First-principles data

Formula & Symmetry & System & experiment & Functional & Remark & Result \\
\hline
SrAu$_2$SnSe$_4$ & I222 & - & - & r²SCAN & - & electron DOS mass 0.81 m_e; m*$_{DOS}$,h 0.87 m_e; minimum energy separation to the next conduction band for states near the CBM 1.21 eV; electron effective mass in the lightest direction 0.39 m_e; m*$_e$ along the heaviest axis 0.89 m_e; energy separation between the CBM and the opposite-spin conduction band edge 0.00 eV \\
sodium niobate & P-1 & - & NaNbO3 (Pbcm): smallest direct gap = 4.45 eV (295 K, spectroscopic ellipsometry) & PBEsol & - & calculated smallest direct band-gap energy E$_g$,dir 3.66 eV \\
Zr11WC12 & C2/m & - & - & r²SCAN & - & shear modulus 183 GPa; Young's modulus 439 GPa \\
BaSrC$_3$ & C2/m & - & - & r²SCAN & - & atomic volume 18.9 Å^3/atom \\
Ac2HfS5 & Pnma & - & - & r²SCAN & - & volumetric mass density 7.00 g/cc; energy above the convex hull of competing phases -29 meV per atom; E$_{coh}$ 5.81 eV atom⁻¹ \\
MoC & Immm & - & MoC (phase not stated): formation enthalpy = -28.5 kJ/mol (298.15 K) & r²SCAN & - & heat of formation -0.02 eV atom⁻¹ \\
ReTeSe & F-43m & - & - & HSE06 & - & calculated electronic band gap 0.63 eV \\
Cs$_5$Cd$_4$As$_2$Te$_2$Br$_3$ & P4/mmm & - & - & r²SCAN & - & calculated electronic band gap 1.82 eV \\
Ba2CaB6O12 & R-3 & - & optical gap = 6.97 eV (single crystal, UV transmission cutoff) & HSE06 & - & calculated electronic band gap 6.83 eV \\
CdIn$_2$SnP$_4$ & I-4 & - & - & r2SCAN+rVV10 & - & hydrogenic donor ionization energy E$_D$ 5.9 meV; donor Bohr radius 93.7 Å; ε$_{static}$ (point-charge screening) 13.0 \\
Na$_7$PO$_6$ & Pna2$_1$ & - & - & a learned potential, on a structure that the potential relaxed and DFT didn't & - & MLIP-relaxed volume (no DFT relaxation) 13.59 Å^3/atom; E$_f$ (MLIP energy and geometry, not DFT-relaxed) -1.980 eV atom⁻¹; MLP-predicted formation energy with respect to competing phases for a structure relaxed by the MLP only, without DFT 44 meV per atom \\
Zr$_2$Be$_{17}$ & R-3m & - & - & r2SCAN+rVV10 & - & heat of formation -0.26 eV atom⁻¹ \\
KFeGe$_3$O$_8$ & P-1 & - & - & r2SCAN+U & - & atomic volume 16.0 Å^3/atom \\
YMnSi & P4/nmm & (001) surface & - & r²SCAN & on (001), N next to Y, H to Si and Y & dissociative adsorption barrier of gas-phase NH$_3$ (r2SCAN) 0.02 eV; r2SCAN E$_{act}$ for NH$_3$_ads dissociation 0.95 eV; TS energy for NH$_3$ bond scission calculated with the r2SCAN meta-GGA 0.02 eV \\
YGe$_3$ & Cmcm & (131) surface plane & - & r²SCAN & on (131), next to Ge and Y & r2SCAN E$_{act}$ for H$_2$_ads dissociation 0.64 eV; dissociative adsorption barrier of gas-phase H$_2$ (r2SCAN) 0.43 eV; final-state energy for H$_2$ dissociation onto adjacent sites (r2SCAN) 0.02 eV; TS energy for H$_2$ bond scission calculated with the r2SCAN meta-GGA 0.43 eV \\
Mn2CrMo2O12 & Pbcn & - & - & r²SCAN & - & volumetric mass density 3.45 g/cc; energy above the convex hull of competing phases 74 meV per atom; E$_{coh}$ 5.25 eV atom⁻¹ \\
Sc$_2$ZrGa & Pnma & - & - & r²SCAN & - & highest magnetic moment on any atom 0.51 Bohr magnetons; μ$_{0M}$ 0.00 T; abs(P(E$_F$)) 0.00 %; min(E$_{non}$-FM) − E$_{FM}$ -4 meV per magnetic atom \\
GaMo$_7$Si$_{15}$AsO$_{48}$ & P1 & - & - & r2SCAN+U & the magnetic order is undecided & highest magnetic moment on any atom 1.05 Bohr magnetons; μ$_{0M}$ 0.03 T; min(E$_{non}$-FM) − E$_{FM}$ -9 meV per magnetic atom \\
Ba2NiTiO6 & P-3m1 & - & - & r2SCAN+U & - & calculated electronic band gap 1.87 eV \\
Cs2TcO3F3 & P3m1 & - & - & HSE06 & - & calculated smallest direct band-gap energy E$_g$,dir 4.73 eV \\
strontium nickelate & Pnma & - & - & r2SCAN+rVV10 & - & atomic volume 11.8 Å^3/atom \\
CoRu$_7$ & P-6m2 & (0001) surface plane & - & r²SCAN & - & r²SCAN adsorption energy of O -0.81 eV; r²SCAN adsorption energy of C 1.16 eV; r²SCAN adsorption energy difference ΔE_C* − ΔE_O* 1.97 eV \\
SrAg$_2$O$_4$ & P4$_2$/mmc & - & - & HSE06 & - & calculated electronic band gap 2.38 eV \\
Lu2Si2O7 & C2/m & - & - & r²SCAN & - & heat of formation -3.48 eV atom⁻¹ \\
Y$_2$CrB$_6$ & Pbam & (310) surface plane & - & r²SCAN & - & surface energy σ 2.66 J/m² \\
CoNiGaSnGe & P3m1 & - & - & r²SCAN & - & volumetric mass density 8.40 g/cc; energy above the convex hull of competing phases 142 meV per atom; E$_{coh}$ 3.94 eV atom⁻¹; total density of states (TDOS) at E$_F$ 0.32 per eV per atom \\
cesium nitrate & R3m & - & CsNO3 (P31): density = 3685 kg/m³ (298 K) & HSEsol & - & calculated smallest direct band-gap energy E$_g$,dir 5.36 eV; calculated E$_g$ (with SOC) 5.36 eV; volumetric mass density 3.16 g/cc; energy above the convex hull of competing phases -156 meV per atom \\
CaSnGeO5 & C2/c & - & - & HSE06 & - & total magnetic moment per atom 0.00 μB per atom \\
Co4NbTe4 & I4/m & - & - & r²SCAN & - & incompressibility 49 GPa \\
Ru$_4$Te$_7$Se & R3 & - & - & r2SCAN+rVV10 & - & volumetric mass density 8.86 g/cc; E$_{coh}$ 4.33 eV atom⁻¹ \\
RbThSnP3 & Cmcm & - & - & HSE06 & - & calculated smallest direct band-gap energy E$_g$,dir 1.08 eV; calculated E$_g$ (with SOC) 1.07 eV \\
Ba$_2$SrCaCl$_8$ & I4/mmm & - & - & r²SCAN & - & total magnetic moment per atom 0.00 μB per atom \\